MACE-MPA-0 (machine-learned potential) predicts that Rb4RuO4 (space group C2/m) has a lowest optical phonon at the zone centre (negative if imaginary) of 71.30 cm⁻¹.

AM05 predicts that Mo2VHf2 (space group R-3m) (+2.4% uniaxial deformation along [11-20]) has a density of states within about 0.2 eV of the Fermi level of 1.113 states/eV per atom.

r²SCAN predicts that InRb2CsBr4 (space group P2/m) (+3.6% strain along [010], no Poisson relaxation) (remark: without LO-TO splitting) has a highest zone-center phonon of 101 cm⁻¹.

r²SCAN gives Al4P2AsSb (space group I-42m) a calculated band gap of 1.25 eV.

r2SCAN-L gives ZnAgAu2 (space group P4/mmm) a calculated band gap of 0.00 eV.

HSE gives RbLiSO4 (lithium rubidium sulfate) (space group F-43m) a volume of 16.3 Å³ per atom. In the lab, RbLiSO4 (P21/c) shows a volume of 15.01 Å³/atom (diffraction).

AM05 gives ZrNiF6 (space group Fm-3m) (biaxial ε∥ = -1.5%, (001) plane) a largest spin moment on one atom of 1.696 μB, an energy relative to the unstrained cell of 5.711 meV/atom and a mean in-plane stress, positive in tension of -3.927 GPa.

r²SCAN gives Pt3Ru2 (space group R-3m) (biaxial ε∥ = +0.8%, (0001) plane) (remark: without LO-TO splitting) a highest zone-center phonon of 266 cm⁻¹.

GGA-PBEsol gives HfThCl8 (space group I-4m2) (+0.5% biaxial strain in the (110) plane) a volume of 24.5 Å³ per atom.

r²SCAN gives GaTaHfC (space group P-3m1) (biaxial ε∥ = -0.5%, (11-20) plane) a lattice constant a of 3.185 Å, a lattice constant c of 13.64 Å, a density of 12.18 g/cm³, a mean distance to the nearest neighbour of 2.363 Å, a shortest distance from Hf to its first shell of neighbours of 2.232 Å and a longest distance from Hf to its first shell of neighbours of 2.239 Å.

SevenNet-l3i5 (machine-learned potential) gives RhCaCl6 (space group R-3m) (remark: doubtful: it relaxed to a cell whose proportions differ from the given one's by over 8%) an elastic constant C11 of 6.58 GPa, an elastic constant C12 of 2.53 GPa, an elastic constant C13 of 3.13 GPa, an elastic constant C33 of 41.05 GPa and an elastic constant C44 of 1.68 GPa.

PET-OMAD-S (machine-learned potential) gives InIrRuHf (space group F-43m) a volume of 16.4 Å³ per atom.

GGA-PBEsol gives AgTlSnClF5 (space group P1) (remark: doubtful) a hole mass (harmonic mean over directions) of 8.454 m_e.

GGA-PBEsol gives ordered Mg0.75Zn0.25Se (space group Amm2) a volume of 25.2 Å³ per atom.

HSE gives AuCuBa2O4 (space group P4/mmm) (biaxially strained by -3% in the (100) plane, cell otherwise fixed) a lowest optical phonon at the zone centre (negative if imaginary) of 77.30 cm⁻¹.

vdW-DF2 gives C5Si3 (space group Pm) a calculated band gap of 2.23 eV.

r2SCAN+SOC predicts that Zn2GeSeS3 (space group Cm) (remark: doubtful) has a hole mass (harmonic mean over directions) of 0.595 m_e.

PET-OMAD-S (machine-learned potential) predicts that SnZn2SiAs4 (space group I-42m) (biaxial ε∥ = +0.8%, (001) plane) has a lowest optical phonon at the zone centre (negative if imaginary) of 66.60 cm⁻¹.

DD-RSH-CAM predicts that K2Te (potassium telluride) (space group P4/nmm) has a calculated band gap of 3.33 eV.

r²SCAN predicts that Cu2CdSnTe4 (space group I-42m) (remark: without LO-TO splitting) has a highest zone-center phonon of 187 cm⁻¹. Measurements on Cu2CdSnTe4 (I-42m) find a highest zone-centre phonon of 196 cm⁻¹ (powder, Raman).

GGA-PBEsol gives Ru6WNbSi4 (space group I4/mmm) a lattice constant a of 4.078 Å, a lattice constant c of 18.98 Å, a density of 10.48 g/cm³, a mean distance to the nearest neighbour of 2.521 Å, a shortest distance from Nb to its first shell of neighbours of 2.762 Å and a longest distance from Nb to its first shell of neighbours of 3.234 Å.

B3LYP gives orthorhombic lanthanum yttrium oxide a calculated band gap of 6.64 eV.

HSE gives SbNO (space group Cc) (+0.5% biaxial strain in the (001) plane) a calculated band gap of 2.74 eV.

WC gives PbZnP2 (space group I-42d) an elastic constant C44 of 42.09 GPa, a Poisson's ratio (Hill average) of 0.288, a longitudinal speed of sound in a polycrystal of 4.332 km/s, a transverse speed of sound in a polycrystal of 2.363 km/s and an elastic Debye temperature of 272.9 K.